Simulation summary

orthorhombic manganese disulphide (MnS$_{2}$) in Pnnm by r2SCAN+rVV10 => volume 17.2 Å³/atom; vs observed: MnS2 (Pa-3): volume 18.76 Å³/atom (diffraction)
monoclinic niobium diphosphide (NbP$_{2}$) in P2$_{1}$/c, treated as non-magnetic by r2SCAN+rVV10 => volume 16.0 Å³/atom